When skippenite (Bi$_2$Se$_2$Te) [R-3m] is calculated with mBJ, the strong optical absorption onset E$_{onset}$ at 10 μm⁻¹ is 1.621 eV, the optical reflectance for 589 nm light is 55.40 %, the index of refraction n for 589 nm light is 5.926, the optical extinction coefficient at a wavelength of 589 nm is 2.275, the index of refraction n for 193 nm light is 0.988 and the optical extinction coefficient at a wavelength of 193 nm is 1.552.
When MgZn5O6 [C222] (+0.8% biaxial strain in the (010) plane) is calculated with DFT-r2SCAN, the largest O–ligand distance in the first coordination shell is 1.981 angstrom and the strain perpendicular to the (010) plane is -1.263 %.
We ran DFT-r2SCAN on FeNiAs [P-62m] (spins parallel) (remark: doubtful) and found that its cell volume per atom is 12.8 Å^3/atom.
When Sn$_3$MgS$_4$ [Pm-3m] is calculated with DFT-PBEsol, the formation enthalpy is -0.64 eV atom⁻¹.
When Rb$_2$GeClBr$_3$ [Immm] is calculated with PET-OMAD-S (machine-learned potential), the bulk modulus B is 19 GPa.
When Sc$_6$Ru$_3$Zn$_3$BC$_2$ [C2/m] is calculated with DFT-r2SCAN, the density of electronic states g(E) within roughly 0.4 eV on either side of the Fermi level is 0.309 states/eV per atom.
We ran SevenNet-0 (machine-learned potential) on UAg$_2$ [Cmcm] and found that its cell volume per atom is 22.8 Å^3/atom.
When α-MnMoO4-type chromium orthovanadate (3 GPa) is calculated with EV93, the magnetization M is 0.50 μB/atom.
We ran SevenNet-l3i5 (machine-learned potential) on Ti$_3$Pt$_2$NiSi$_3$ [Cc] and found that its G$_H$ is 50.41 GPa, its VRH Young's modulus is 137.5 GPa, its maximum zone-centre vibrational frequency of the computational cell is 337.9 cm-1, its ΔE relative to the Imm2 configuration is 0.328 meV per atom, its ν$_{VRH}$ is 0.364 and its v$_L$ (polycrystal) is 5.521 km/s.
When EuCo$_4$As$_3$ [P4/mmm] is calculated with MACE-MPA-0 (machine-learned potential), the G$_H$ is 42.44 GPa, the VRH Young's modulus is 111.2 GPa, the single-crystal elastic constant C11 is 177.5 GPa, the single-crystal elastic constant C12 is 70.65 GPa, the single-crystal elastic constant C13 is 73.19 GPa and the single-crystal elastic constant C33 is 112.9 GPa.
We ran HSE06+D3 on C$_2$H$_6$N$_{10}$O$_2$ [P-1] (3 GPa) (remark: doubtful: two programs disagree under rVV10) and found that its hole eff. mass (directional harmonic avg.) is 3.024 m_0.
We ran DFT-PBEsol on CaAuZn$_2$Ge [I4mm] and found that its cell volume per atom is 18.9 Å^3/atom.
When FeMn$_2$TiO$_6$ [R3] is calculated with DFT-r2SCAN, the cell volume per atom is 10.3 Å^3/atom.
We ran rev-vdW-DF2 on PCl2 [P-1] and found that its formation enthalpy is -0.70 eV atom⁻¹.
When C$_4$N$_4$O$_4$Ge [P2$_1$/c] is calculated with B3LYP, the theoretical smallest valence-to-conduction band gap at the same k-point is 6.954 eV.
We ran DFT-HSE06 on MgLa$_2$HfO$_6$ [R-3] (using the MgLa$_2$GeO$_6$ cell parameters) (remark: doubtful) and found that its average electron effective mass is 0.87 m_0.
When Lu6O3N2 [C2/m] (+1.5% biaxial strain in the (100) plane, other dimensions held) is calculated with DFT-PBEsol, the density of electronic states g(E) within roughly 0.4 eV on either side of the Fermi level is 0.329 states/eV per atom, the E$_{strain}$ is 6.955 meV per atom and the average in-plane stress (tensile positive) is 5.140 GPa.
We ran WC on HfSn$_2$SiO$_8$ [Immm] and found that its theoretical band gap E$_g$ is 2.20 eV.
When CH2ClI [Pna21] (-0.5% biaxial strain in the (001) plane) is calculated with r2SCAN+D3(BJ), the theoretical smallest valence-to-conduction band gap at the same k-point is 3.755 eV.
We ran rev-vdW-DF2 on TiSOCl$_6$ [P-1] (-2% isotropic strain within the (001) plane) and found that its average electron effective mass is 2.49 m_0.
We ran DFT (LDA) on C$_5$H$_5$FIN [P2$_1$/m] (4.5 GPa) and found that its theoretical band gap E$_g$ is 1.79 eV.
When TCNE (C$_6$N$_4$) [P2$_1$/c] (6 GPa) is calculated with HSE06+D3, the theoretical smallest valence-to-conduction band gap at the same k-point is 2.615 eV.
When HfZrAsP [P-6m2] is calculated with PET-MAD-S 1.6 (machine-learned potential), the single-crystal elastic constant C44 is 120.6 GPa, the ν$_{VRH}$ is 0.245, the v$_L$ (polycrystal) is 5.319 km/s, the transverse acoustic velocity v$_T$ in polycrystalline form is 3.090 km/s and the Debye characteristic temperature from elastic data is 382.2 K.
When UCoGa$_5$ [P4/mmm] is calculated with PET-OMat-S (machine-learned potential), the cell volume per atom is 17.4 Å^3/atom. When UCoGa5 (P4/mmm) is measured, the volume is 17.24 Å³/atom (diffraction).